Computed values

At the r2SCAN+SOC level, hexagonal close-packed nickel (shear strain of +1.5% between the [0001] and [1-100] directions) shows a DOS near EF (about ±0.2 eV) of 1.513 states/eV per atom, a maximum site-projected spin moment of 0.718 Bohr magnetons and a largest orbital moment magnitude on any atom of 0.053 Bohr magnetons. Experiment gives unstrained Ni (Fm-3m) an ordered moment of 0.6 μB (for Ni, reduced to saturation at 0 K). According to SevenNet-l3i5 (machine-learned potential), InAl4P4Sb in Imm2 has a wavenumber of the lowest-lying optical phonon at the Brillouin zone centre (negative if imaginary) of 57.60 cm⁻¹. At the DFT-PBEsol level, Ni5Rh7 in Pmm2 shows a calculated energy band gap of 0.00 eV. According to vdW-DF-C09, LiNbRhTl in F-43m has a B0 of 145 GPa. According to DFT-PBEsol, InPt4Fe3 in Pmmm has a magnetization M of 1.21 Bohr magnetons per atom. At the DFT (r2SCAN) level, Y4Sb3Bi in Pmmm shows a volume per atom of 30.4 Å³/atom. According to DFT-PBEsol, FeRuBi2O6 in R-3m has a volume per atom of 12.6 Å³/atom. According to MACE-MPA-0+D3(BJ) (machine-learned potential), AlCuF6 in P-3 ((0001) biaxial strain, ε = -1.6%) has an energy difference ΔE with respect to the unstrained lattice of 1.165 meV/atom and a mean biaxial stress (tension positive) of -1.053 GPa. According to DFT-PBEsol, Al4Co2Sc3 in P-6 (AFM, alternating (0001) planes) has a volume per atom of 16.1 Å³/atom. At the DFT-PBEsol level, BiSnGa in I4mm shows a wavenumber of the lowest-lying optical phonon at the Brillouin zone centre (negative if imaginary) of 37.25 cm⁻¹. At the DFT (r2SCAN) level, antiperovskite InLa3O shows a DOS near EF (about ±0.2 eV) of 0.581 states/eV per atom, a G_Hill of 40.19 GPa, a Hill-averaged Young's modulus of 101.3 GPa, an elastic modulus C11 of 128.1 GPa, an elastic modulus C12 of 41.55 GPa and an elastic modulus C44 of 38.26 GPa. At the DFT (LDA) level, MoCo3 in P-6m2 (remark: doubtful: it includes the strain energy of another functional's geometry) shows a ΔHf of 0.17 eV/atom. Experimentally, MoCo3 (P63/mmc) has a formation enthalpy of -21.2 kJ/mol (298 K, solid-electrolyte emf data). At the rev-vdW-DF2 level, Ga2IBr in C2/m shows a lattice parameter a of 8.868 Å, a b-axis length of 4.654 Å, a lattice constant c of 13.97 Å, a density of 4.122 g/cm³, a mean nearest-neighbor separation of 2.578 Å and a β (conventional cell) of 104.5 degrees. According to TASK, C3H20N4O10 in Fmm2 has a calculated smallest direct gap of 6.972 eV. At the DFT (r2SCAN) level, Cu2Hf2GeSiAs2 in P-4m2 shows a B0 of 132 GPa. At the HSEsol level, GeSiCSn in I212121 ([010] axis strained uniaxially by -1%) shows a calculated smallest direct gap of 1.337 eV.